compound & space group & system & functional & result & expt. \\
\hline
corundum-type Ti$_{2}$O$_{3}$(0001) & - & t$_{film}$ = 9.3 Å & revPBE & work function 2.94 eV & Ti2O3 (R-3c): work function 3.9 eV (single crystal, (10-12) face, UHV cleaved) \\
ReSTe & R3m & - & rev-vdW-DF2 & volume per atom 21.0 Å³ per atom & ReSTe (F-43m): volume 21.11 Å³/atom (296 K, diffraction) \\
CoPtGeSi & No. 4 & - & DFT-PBEsol & enthalpy of formation -0.36 eV per atom & - \\
L10 NiFe & P4/mmm & (110) surface, 10.5 Å film & DFT-r2SCAN & work function 4.57 eV & - \\
argutite (GeO$_{2}$) & - & - & SCAN & calculated electronic band gap 1.77 eV & band gap 4.68 eV (rutile, 10 K, optical absorption) \\
SnPtS$_{4}$ & - & two-dimensional crystal & DFT-PBE & lattice parameter a 3.638 Å; unit-cell edge length b 6.284 Å; mean distance to the closest neighbouring atom 2.440 Å; vertical distance between the top and bottom atoms 2.811 Å; mean S–neighbor distance (3 nearest neighbors) 2.499 Å & - \\
β-NiGa & - & neutral vacancy on the Ga sublattice, gallium-rich, 32 atoms/cell & PET-MAD-S 1.6 (machine-learned potential) & defect formation enthalpy ΔH$_{f}$ 1.28 eV & - \\
LiBO$_{2}$(010) & No. 14 & t$_{film}$ = 10.9 Å & DFT (LDA) & ionization energy 6.71 eV & - \\
Sn3GeO8 & I-42m & - & rigid-ion Morse (force field) & volume per atom 11.2 Å³ per atom & - \\
ordered Ge$_{0.5}$Si$_{0.5}$O$_{2}$(110) & No. 20 & t$_{film}$ = 15.0 Å & DFT-PBEsol & ionization energy 8.31 eV & - \\
Li$_{2}$Mg$_{4}$PtNi & No. 166 & - & DFT (LDA) & average DOS within approximately ±0.4 eV of the Fermi level 0.405 states/eV per atom & - \\
Cu$_{3}$BrI$_{2}$ & No. 44 & - & PET-OMAD-S (machine-learned potential) & enthalpy of formation -0.26 eV per atom & - \\